* cubic Au₃Zn (Pm3̄m): PET-OMat-S (machine-learned potential) energy of formation -0.15 eV per atom
* orthorhombic In₂GaN₂As (Imm2): GGA-PBE (remark: doubtful: it includes the strain energy of another functional's geometry) energy of formation 0.01 eV per atom
* HfTa2TiSi4 (Pmm2): GGA-PBE energy of formation -0.34 eV per atom
* B3PSb2 (I-4m2): GGA-PBE energy of formation 0.26 eV per atom
* monoclinic FeGa₁₃ (C2/m): r²SCAN (remark: doubtful: it includes the strain energy of another functional's geometry) energy of formation 0.13 eV per atom
* 21R-silicon carbide: SCAN (remark: doubtful: it includes the strain energy of another functional's geometry) energy of formation -0.34 eV per atom [experiment: SiC (F-43m): formation enthalpy -73.1 kJ/mol (give or take 0.033, at 298 K)]
* InB3N2As2 (Pmm2): LDA (remark: doubtful: it includes the strain energy of another functional's geometry) energy of formation 0.30 eV per atom
* zinc-blende gallium bismuthide: PBE+D3(BJ) energy of formation 0.04 eV per atom
* AgNbO3 (R3c): SevenNet-l3i5 (machine-learned potential) energy of formation -1.76 eV per atom
* orthorhombic B₃AlP₂Sb₂ (Amm2): GGA-PBEsol energy of formation 0.15 eV per atom
* rhombohedral PbCdSeTe (R3m): GGA-PBE energy of formation -0.42 eV per atom
* rhombohedral Pb₅P (R32): GGA-PBEsol energy of formation 0.16 eV per atom
* Hf2N2S (P-3m1): SevenNet-l3i5 (machine-learned potential) energy of formation -1.80 eV per atom
* trigonal SnSi₂CGe₂ (P3m1): r²SCAN energy of formation 0.25 eV per atom
* Ti3NbCo12 (Cmmm): PET-OMat-S (machine-learned potential) energy of formation -0.24 eV per atom
* tetragonal Zn₄AsI₅ (I4/mmm): PBE+D3(BJ) energy of formation -0.39 eV per atom
* triclinic SbNbO₄ (P1̄): MACE-MPA-0 (machine-learned potential) energy of formation -2.21 eV per atom
* hexagonal TiGaP (P6̄2m): GGA-PBE (remark: doubtful: it includes the strain energy of another functional's geometry) energy of formation -0.45 eV per atom
* cubic scandium dodecaboride (Fm3̄m): PET-OMat-S (machine-learned potential) energy of formation -0.19 eV per atom
* PbZrS3 (Pnma): PET-OMat-S (machine-learned potential) energy of formation -1.16 eV per atom
* Li2H2PCl (Pm): GGA-PBE energy of formation -0.64 eV per atom
* orthorhombic ordered Mg₀.₂₅Cd₀.₅Zn₀.₂₅O (Amm2): GGA-PBEsol energy of formation -1.53 eV per atom
* tetragonal PbMgSSe (P4/mmm): GGA-PBEsol energy of formation -0.80 eV per atom
* rhombohedral HgZnAsBr (R3m): LDA (remark: doubtful: it includes the strain energy of another functional's geometry) energy of formation -0.24 eV per atom
* orthorhombic MnFe₂Pd₃Ni₆ (Pmm2): GGA-PBE (remark: doubtful: it includes the strain energy of another functional's geometry) energy of formation -0.07 eV per atom
* orthorhombic AuAg₂Br₃ (Cmcm): vdW-DF-C09 energy of formation -0.46 eV per atom
* rhombohedral ordered Mg₀.₂Cd₀.₈O (R3m): GGA-PBE energy of formation -1.28 eV per atom
* orthorhombic Sn₂ZrNbO₆ (Pmm2): GGA-PBEsol energy of formation -2.26 eV per atom
* tetragonal Li₆NCl₃ (I4/m): PET-OMat-S (machine-learned potential) energy of formation -1.32 eV per atom
* rhombohedral B₂NSb (R3m): r²SCAN (remark: doubtful: it includes the strain energy of another functional's geometry) energy of formation 0.77 eV per atom
* hexagonal CuSi₃ (P6̄m2): rSCAN (remark: doubtful: it includes the strain energy of another functional's geometry) energy of formation 0.52 eV per atom
* Li2CaSiO4 (P3121): MACE-MPA-0 (machine-learned potential) energy of formation -2.82 eV per atom